Computed values

* orthorhombic Ge3 N8 Si3 (space group Imm2), Ge-site Sb (Sb(Ge)) (6-fold site), 1 in 6: DFT (LDA) (remark: doubtful: it includes the strain energy of another functional's geometry) substitution energy 3.87 eV
* cubic Cd4 Se3 Te1 (space group P-43m), neutral Te monovacancy (V(Te)), 32-atom cell: DFT-PBEsol average outward displacement of the defect's nearest neighbors -0.457 Å, max. displacement of host atoms 0.751 Å
* rhombohedral Mo1 S1 Te1 (space group R3m), sheet, 4 layers: rev-vdW-DF2 (remark: doubtful) work function 6.07 eV
* tetragonal Ca1 Hf1 O6 Ru1 Sr1 (space group I-4): DFT-PBEsol crystal density 6.779 g/cm3, average distance from each atom to its closest neighbor 2.087 Å, a-axis lattice constant 5.544 Å, cell parameter along the c axis 8.023 Å, average distance between Sr and its 12 nearest neighbours 2.810 Å, average distance between Ca and its 12 nearest neighbours 2.803 Å
* α-GeSe (space group Pnma), sheet, 1 layer: HSE06@PBE computed energy gap 1.63 eV; vs experimental value: GeSe (Pnma): band gap = 1.26 eV (nanostructure, 4 layers, diffuse reflectance)
* GeSi5 (space group C2/m), neutral Li interstitial, 36-atom cell, Ge-rich: PET-OMat-S (machine-learned potential) formation energy 0.00 eV
* orthorhombic Cu2 O4 S1 (space group Fddd), neutral S-on-Cu antisite (S(Cu)), 28-atom cell, from the pure elements: rVV10 formation energy 0.95 eV
* Al1 Au1 Ga1, (110) film, about 11 Å thick, with Sn for the outermost Al: WC electronic DOS in a window of about ±0.2 eV centered on the Fermi energy 0.357 states/eV per atom